When RbLiCdSe2 (space group I-4m2) is calculated with rMS-RPBEl, the volume is 29.2 Å³/atom.
When MgCdO2 (space group R-3m) is calculated with PBEsol+D3(BJ), the volume is 10.9 Å³/atom.
When MgZn5S3Se3 (space group P3m1) is calculated with hybrid DFT (HSE06), the volume is 22.0 Å³/atom.
When L21 TiPd2Sn is calculated with LAK, the volume is 17.5 Å³/atom.
We ran hybrid DFT (HSE06) on LaCu2Ga3 (space group P6/mmm) (+1.6% biaxial strain in the (10-10) plane) and found that its volume is 18.0 Å³/atom.
We ran SG4 on PtPdIn (space group C2/m) and found that its volume is 16.3 Å³/atom.
When InHBr (space group C2/m) is calculated with PET-OMat-S (machine-learned potential), the volume is 34.3 Å³/atom.
When ScTiCu4GaAl (space group P4/mmm) is calculated with PET-OMAD-S (machine-learned potential), the volume is 13.7 Å³/atom.
When Zr2Si3C5 (space group Imm2) is calculated with DFT (r2SCAN), the volume is 11.7 Å³/atom.
When CsRb3Mg4Bi4 (space group I4mm) is calculated with hybrid DFT (HSE06), the volume is 36.9 Å³/atom.
When OsAu5 (space group Cmmm) is calculated with DFT (PBEsol), the volume is 16.5 Å³/atom.
We ran DFT (PBEsol) on TiMoZn4 (space group F-43m) and found that its volume is 13.8 Å³/atom.
When Sr2Zn4AlInSi2 (space group C2) is calculated with hybrid DFT (HSE06), the volume is 20.8 Å³/atom.
We ran DFT (r2SCAN) on CoAlCu (space group I4mm) and found that its volume is 11.6 Å³/atom.
When PtNiB2 (space group Pmn2_1) is calculated with r2SCAN+rVV10, the volume is 9.6 Å³/atom.
We ran r2SCAN-L on Ga6N2P3As (space group P3m1) (+3% biaxial strain in the (0001) plane) and found that its volume is 18.5 Å³/atom.
We ran DFT (PBEsol) on MgZrN2 (space group R-3m) (at 10 GPa) and found that its volume is 10.8 Å³/atom.
As measured, PdS2 (Pbca) has a volume of 18.99 Å³/atom (diffraction). When 1T-PdS2 is calculated with r2SCAN+D3(BJ), the volume is 17.4 Å³/atom.
When ScIn2Ga2N5 (space group Imm2) is calculated with DFT (LDA), the volume is 13.2 Å³/atom.
When Zn5S2Se2Te (space group R3m) (-1.5% biaxial strain in the (10-10) plane) is calculated with DFT (r2SCAN), the volume is 22.1 Å³/atom.
When AgSn2 (space group C2/m) is calculated with DFT (PBEsol), the volume is 23.0 Å³/atom.
We ran SCAN on NbNiCuAl (space group F-43m) and found that its volume is 13.4 Å³/atom.
When SnSi3Ge3C (space group Cm) is calculated with DFT (PBEsol), the volume is 19.4 Å³/atom.
We ran r2SCAN+rVV10 on LaCo2GeP (space group I4mm) and found that its volume is 16.1 Å³/atom.
In the lab, Pt3Ag (Pm-3m) shows a volume of 14.83 Å³/atom (diffraction). When Pt3Ag (space group P4/mmm) is calculated with DFT (LDA), the volume is 15.0 Å³/atom.
We ran DFT (r2SCAN) on Ti6PdPb (space group Pm-3) and found that its volume is 17.2 Å³/atom.
We ran DFT (LDA) on NbVB8 (space group C2/m) and found that its volume is 8.3 Å³/atom.
When MgCuZnCdSe4 (space group I-4) is calculated with r2SCAN+D4, the volume is 24.1 Å³/atom.
We ran PET-OMAD-S (machine-learned potential) on CdHg2Te2Se (space group Cmc2_1) and found that its volume is 32.4 Å³/atom.
When RbK2Cu3AsP (space group R3m) is calculated with OFR2, the volume is 23.6 Å³/atom.
When CdZnGe2Bi4 (space group I-4) is calculated with DFT (r2SCAN), the volume is 33.2 Å³/atom.
When Mg4IrPtIn2 (space group P-6m2) is calculated with rev-vdW-DF2, the volume is 19.5 Å³/atom.